Computed values

WZ InP by PBE => average volume per atom 26.4 Å³ per atom [measured: InP (F-43m): volume = 25.27 Å³/atom (diffraction)]
cubic PbF2 (No. 225) by PBE => average volume per atom 17.7 Å³ per atom [measured: volume = 18.02 Å³/atom (diffraction)]
trigonal AgPt (No. 164) by EAM (force field) => average volume per atom 15.8 Å³ per atom
wurtzite InN (P63mc), -1% uniaxial strain along [0001] by GFN1-xTB (tight binding) => average volume per atom 17.3 Å³ per atom [measured: unstrained InN (P63mc): volume = 15.39 Å³/atom (diffraction)]
alpha-CaF2 by PBE => average volume per atom 13.9 Å³ per atom [measured: volume = 13.59 Å³/atom (diffraction)]
rhombohedral CdHgTe2 (No. 160) by PBEsol => average volume per atom 34.6 Å³ per atom
Mg2Ag2SbAs (P-4m2) by PET-OMAD-S (machine-learned potential) => average volume per atom 21.2 Å³ per atom
cubic CdS (No. 216), under 6 GPa pressure by Stillinger-Weber (force field) => average volume per atom 22.8 Å³ per atom [measured: CdS (F-43m) at ambient pressure: volume = 24.81 Å³/atom (diffraction)]
ZnTe, under 1 GPa pressure by Stillinger-Weber (force field) => average volume per atom 27.9 Å³ per atom [measured: ZnTe (F-43m) at ambient pressure: volume = 28.08 Å³/atom (diffraction)]
hexagonal diamond Si (No. 194) by PBEsol => average volume per atom 20.1 Å³ per atom [measured: Si (Fd-3m): volume = 20.02 Å³/atom (diffraction)]
CaMg2As2 (P-3m1), -0.75% biaxial strain in the (0001) plane by PET-MAD-S 1.6 (machine-learned potential) => average volume per atom 23.1 Å³ per atom [measured: unstrained CaMg2As2 (P-3m1): volume = 23.26 Å³/atom (diffraction)]
tetragonal Na2HgO2 (No. 139), -1.5% isotropic strain within the (001) plane by PBE+D3 => average volume per atom 15.5 Å³ per atom [measured: unstrained Na2HgO2 (I4/mmm): volume = 15.49 Å³/atom (diffraction)]
ZnSe, under 1 GPa pressure by Stillinger-Weber (force field) => average volume per atom 22.4 Å³ per atom [measured: ZnSe (F-43m) at ambient pressure: volume = 22.55 Å³/atom (diffraction)]
tetragonal Ta2Si (No. 140), +3% isotropic strain within the (110) plane by PBE => average volume per atom 16.9 Å³ per atom
GaSb by LDA => average volume per atom 27.8 Å³ per atom
rock-salt NaBr (Fm-3m), -0.5% biaxial strain in the (110) plane by PBEsol => average volume per atom 26.0 Å³ per atom [measured: unstrained NaBr (Fm-3m): volume = 26.64 Å³/atom (diffraction)]
orthorhombic GaAl2P3 (No. 44) by PBEsol+D3(BJ) => average volume per atom 20.1 Å³ per atom
cubic Sc2ZnCd (No. 225) by LDA => average volume per atom 18.8 Å³ per atom
wurtzite ZnO (P63mc), -1% biaxial strain in the (0001) plane by PBEsol => average volume per atom 11.7 Å³ per atom [measured: unstrained ZnO (P63mc): volume = 11.90 Å³/atom (298 K, diffraction)]
tetragonal ScInN2 (No. 115), +0.5% isotropic strain within the (001) plane by PET-MAD-S 1.6 (machine-learned potential) => average volume per atom 15.2 Å³ per atom
tetragonal InAl2PAs2 (No. 119) by GFN1-xTB (tight binding) => average volume per atom 23.3 Å³ per atom
Au3Cu (Pm-3m) by EAM (force field) => average volume per atom 15.7 Å³ per atom [measured: volume = 17.07 Å³/atom (diffraction)]
AlB2-type YB2 (P6/mmm) by LDA => average volume per atom 11.5 Å³ per atom [measured: volume = 11.98 Å³/atom (diffraction)]
cubic Ca3PbS4 (No. 221) by rev-vdW-DF2 => average volume per atom 24.2 Å³ per atom
rock-salt LaAs (No. 225) by MACE-MPA-0 (machine-learned potential) => average volume per atom 29.8 Å³ per atom [measured: volume = 28.72 Å³/atom (diffraction)]
trigonal MoTaCN (No. 156) by r2SCAN => average volume per atom 10.4 Å³ per atom
Nb, -1.5% isotropic strain within the (001) plane by PBEsol => average volume per atom 17.3 Å³ per atom [measured: unstrained Nb (Im-3m): volume = 18.56 Å³/atom (diffraction)]
cubic Li3Sb, +1.6% axial strain in the [110] direction by PBE => average volume per atom 17.8 Å³ per atom [measured: unstrained Li3Sb (Fm-3m): volume = 17.64 Å³/atom (diffraction)]
C54 TiSi2 (Fddd) by LAK => average volume per atom 14.1 Å³ per atom [measured: volume = 14.14 Å³/atom (diffraction)]
half-Heusler LiZnAs, under 4 GPa pressure by r²SCAN+rVV10 => average volume per atom 16.0 Å³ per atom
4H-Ag (P63/mmc), started as P63/mmc by MEAM (force field) => average volume per atom 16.9 Å³ per atom [measured: volume = 18.04 Å³/atom (diffraction)]
rock-salt BaTe, -0.75% axial strain in the [001] direction by r2SCAN => average volume per atom 44.0 Å³ per atom [measured: unstrained BaTe (Fm-3m): volume = 42.62 Å³/atom (diffraction)]